Computed values

At the r²SCAN level, 4Hb-tantalum diselenide (#194) shows a density of states within about 0.4 eV of the Fermi level of 0.537 states/eV per atom.

At the SOGGA level, B3Si (Imma) shows a computed widest gap near the Fermi level of 1.239 eV and a computed gap between filled and empty levels of 1.239 eV. As measured, it has a band gap of 2.0 eV (diffuse reflectance).

At the r2SCAN+rVV10 level, an iridium dopant on a silicon site (IrSi) (site 2 of 2) in iron disilicide (#64) (1/16 substitution) (remark: doubtful: it includes the strain energy of another functional's geometry) shows a substitution energy of 2.20 eV.

At the rVV10 level, Ga substituting for Zr in Hf2Zr2VS10 (C2/m) (1 in 4) shows a density of states within about 0.4 eV of the Fermi level of 0.156 states/eV per atom, a spin polarisation near the Fermi level of 63.85 %, a net spin moment of the cell of 1 μB and a largest spin moment on one atom of 0.636 μB.

At the r²SCAN level, the (10-11) surface of Pt2Au3 (R-3m) (9.8 Å film) shows a computed band gap of 0.00 eV.

According to r²SCAN, an arsenic dopant on a sulfur site (AsS) (next to 3 Ag, 2 Ba and 1 Bi) in Ag₅Ba₂BiS₆ (#12) (As doping level: 8.33%) has a lattice constant a of 13.99 Å, a lattice constant b of 4.247 Å, a lattice constant c of 11.32 Å, a mean distance from the doped site to its 6 nearest neighbours of 2.904 Å and a change in volume per atom of 1.058 %.

At the LAK level, the (001) surface of ordered Ga₀.₂Al₀.₈N (#71) (d_slab = 21.7 Å) shows an electron affinity of 3.05 eV.

According to HSE12s, the (11-20) surface of CdHg₄Se₂Te₃ (#160) (d_slab = 9.0 Å) (remark: doubtful: the cells may differ in a second way, such as a distortion that only some of them made, so their differences needn't come from the stated change) has an electron affinity of 4.23 eV.

According to r²SCAN, a neutral Mg-on-Se antisite (site 2 of 2) in MgZn5Se2Te4 (P3m1) (36-atom cell) (remark: doubtful: the moment doesn't fit the electron count, so bands are partly filled on this k-mesh) has a net spin moment of the cell of 1.778 μB and a largest spin moment on one atom of 0.153 μB.

At the r²SCAN level, the (110) surface of Ag₂ScZn (#99) (d_slab = 4.7 Å) shows a surface energy of 1.03 J/m².

At the PBEsol+D3 level, the (001) surface of orthorhombic barium metasilicate (d_slab = 6.2 Å) shows an ionization potential of 4.64 eV.

At the AM05 level, the (100) surface of Sc5CO5 (C2/m) (9.4 Å film) shows a density of states within about 0.2 eV of the Fermi level of 0.388 states/eV per atom.

At the r²SCAN level, the (110) surface of Al₄Mo (#87) (d_slab = 9.3 Å) shows a density of states within about 0.2 eV of the Fermi level of 0.553 states/eV per atom.

At the PET-MAD-S 1.6 (machine-learned potential) level, a calcium dopant on a strontium site (CaSr) in AlPd₂Sr (#166) (1/8 substitution) shows a substitution energy of 0.05 eV.

At the HSE06 level, a neutral missing lanthanum atom (VLa) in LaP₂Rh₂ (#154) (30-atom simulation cell, with respect to the elemental phases) (remark: doubtful: it includes the strain energy of another functional's geometry) shows a formation energy of 3.97 eV.

At the TM level, a copper dopant on a cobalt site (CuCo) (next to 6 Co and 6 Pd) in Co₂Ni₂Pd₃ (#160) (Cu doping level: 25%) shows a density of states within about 0.4 eV of the Fermi level of 1.103 states/eV per atom, a spin polarisation near the Fermi level of -58.76 %, a net spin moment of the cell of 9.701 μB and a largest spin moment on one atom of 1.977 μB.